Simulation summary

Calculations on tetragonal Ni₂InSb (P4/mmm, no. 123) with PBEsol yield an atomic volume of 15.6 Å³/atom.
With PBE, we obtain for monoclinic Ru₂CoNiSi₈ (P2/m, no. 10) (under 1.5 GPa pressure) an atomic volume of 14.0 Å³/atom.
Calculations on B1 yttrium monoselenide (under 3 GPa pressure) with PBEsol yield an atomic volume of 22.3 Å³/atom. In the lab, YSe (Fm-3m) at ambient pressure shows a volume of 23.76 Å³/atom (diffraction).
With r2SCAN, we obtain for TaNbO4 (P21/c) (-1.5% uniaxial strain along [100]) an atomic volume of 11.7 Å³/atom.